Q: What does r2SCAN+D3(BJ)-ATM give for HgCdS2 (space group No. 26)?
A: The volume per atom is 25 Å³ per atom.

Q: What does HISS give for Ga2In3Sb3Te3 (space group No. 25)?
A: The harmonic mean of the directional hole effective masses is 0.403 m_0 and the E_mix (ref. Ga5Sb3Te3 and In5Sb3Te3, both Pmm2) is 4.388 meV/atom.

Q: What does DFT-r2SCAN give for B-tantalum pentoxide?
A: The heat of formation is -3.1 eV atom⁻¹.
Measurements on Ta2O5 (β, orthorhombic) find a formation enthalpy of -2047.3 kJ/mol, or -3.0313 eV/atom.

Task: estimate the LAK result for Al4RuNbTi2 (space group No. 47) (remark: doubtful: it includes the strain energy of another functional's geometry).
Answer: heat of formation -0.5 eV atom⁻¹

Q: What does DFT-PBEsol give for Sc3PTe2 (space group I4/mmm) (on the lattice of In3PTe2) (remark: without LO-TO splitting)?
A: The highest optical phonon frequency at Γ is 380 1/cm.

Q: What does DFT-HSE06 give for InRb2CsBrCl3 (space group No. 6)?
A: The effective mass of electrons is 0.70 m_0.

Q: What does DFT-r2SCAN give for InMn2AgTe4 (space group No. 121) (+0.75% biaxial strain parallel to (001))?
A: The net magnetization is 0.0 μB/atom.

Task: estimate the DFT-PBEsol result for Hg3Zn2Te5 (space group I-4m2) (-1.2% uniaxial strain along [001]).
Answer: theoretical energy gap 0.0 eV

Q: What does DFT-r2SCAN give for NiMn3Lu2Ge4 (space group No. 21) (remark: doubtful)?
A: The volume per atom is 17 Å³ per atom.

Q: What does DFT-r2SCAN give for Al2AuZr (space group No. 123)?
A: The lowest zone-center optical phonon frequency (negative if imaginary) is 84.60 1/cm.

Task: estimate the DFT-r2SCAN result for Ga2AlInP4 (space group No. 38) (remark: without LO-TO splitting).
Answer: highest optical phonon frequency at Γ 416 1/cm

Q: What does DFT-r2SCAN give for IrPS (space group No. 198) (under uniaxial strain of +1.2% in the [001] direction)?
A: The lowest zone-center optical phonon frequency (negative if imaginary) is 137.4 1/cm.

Task: estimate the DFT (LDA) result for ScZrAl4 (space group F-43m).
Answer: volume per atom 17 Å³ per atom

Task: estimate the optB88-vdW result for CdZn3Ca4Si4 (space group No. 44) (remark: doubtful: it includes the strain energy of another functional's geometry).
Answer: E_mix (ref. CaZnSi and CaCdSi, both P63/mmc) 9.831 meV/atom

Q: What does PET-OMAD-S (machine-learned potential) give for 2H-gold?
A: The volume per atom is 17 Å³ per atom.
In experiments on Au (P63/mmc), the volume is 17.77 Å³/atom (diffraction).

Task: estimate the DFT-PBEsol result for Pt2Mo-type Ni2V (space group No. 71).
Answer: lowest zone-center optical phonon frequency (negative if imaginary) 190.4 1/cm